Compound & Symmetry & System & Theory & Remark & Result & measured \\
\hline
HfTiZr4Si4 & P4/m & -2% biaxial strain in the (001) plane & MGGAC & - & electronic DOS in a window of about ±0.2 eV centered on the Fermi energy 0.831 states/eV per atom & - \\
rhombohedral C2HfSi & R3m & - & SevenNet-0 (machine-learned potential) & - & lowest q = 0 optical phonon frequency ν_opt (minus sign if imaginary) 24.27 1/cm & - \\
rhombohedral CuGaO6Si2 & R3 & ε_biax = +2% in the (0001) plane & r2SCAN meta-GGA & - & atomic volume 9.1 Å3/atom & - \\
trigonal CoNiP4W2 & P-3m1 & pressure: 4.5 GPa & r2SCAN meta-GGA & - & unit cell dimension a 3.287 angstrom; c 11.09 angstrom; ρ 9.748 g/cm³; ⟨d_NN⟩ 2.301 angstrom; minimum distance from Co to its nearest neighbors 2.232 angstrom; longest Co–X distance (X = first-shell neighbor) 2.232 angstrom & - \\
cubic IrNbSi & F-43m & - & WC & - & conduction-band effective mass 0.20 m₀ & - \\
MgRhCo2C & P4/mmm & +2.25% biaxial strain in the (001) plane & r2SCAN meta-GGA & doubtful & strain-induced change in total energy 12.90 meV atom⁻¹; mean in-plane stress (negative in compression) 7.825 GPa & - \\
Bi2Au2Sn & P3m1 & - & DFT (PBEsol) & doubtful: it relaxed to a cell whose proportions differ from the given one's by over 8% & calculated band gap E_g 0.00 eV & - \\
monoclinic Ag3F7Re & Cm & - & AM05 & - & magnetic moment 0.27 μ_B/atom & - \\
hexagonal Ba2Cl2PTl & P-6m2 & ε_biax = +1.5% in the (0001) plane & DFT (PBEsol) & - & calculated minimum vertical band gap 0.591 eV & - \\
orthorhombic ordered Mg0.6Zn0.4Se0.4Te0.6 & Imm2 & - & r2SCAN meta-GGA & - & calculated band gap E_g 2.23 eV & - \\
MgBe3Te4 & P-43m & - & r2SCAN meta-GGA & - & atomic volume 25.4 Å3/atom & - \\
cubic UV2 & Fd-3m & - & DFT-LDA & - & E_f 0.21 eV per atom & - \\
CoIr2In3 & P-3m1 & - & DFT (PBEsol) & - & C44 30.44 GPa; Poisson's ratio (Voigt–Reuss–Hill average) 0.420; aggregate compressional wave velocity V_P 3.998 km/s; shear sound speed (polycrystalline) 1.481 km/s; elastic-constant Debye temperature T_D 198.4 K & - \\
BaCuSO & Pmmm & +1.5% uniaxial strain along [001] & MACE-MPA-0 (machine-learned potential) & - & strain-induced change in total energy 0.786 meV atom⁻¹; σ (uniaxial, tension positive) 0.803 GPa & - \\
C40 niobium disilicide & - & - & DFT-LDA & - & electronic DOS in a window of about ±0.2 eV centered on the Fermi energy 0.387 states/eV per atom & - \\
tetragonal diiron phosphide & I4/mcm & - & PBEsol+SOC & - & electronic DOS in a window of about ±0.4 eV centered on the Fermi energy 0.743 states/eV per atom; largest atomic spin magnetic moment 1.460 μ_B; max. abs. orbital moment on a single atom 0.025 μ_B & Fe2P (P-62m): ordered moment 1.7 μB (single crystal, for Fe, 77 K, polarized neutron diffraction at liquid-nitrogen temperature) \\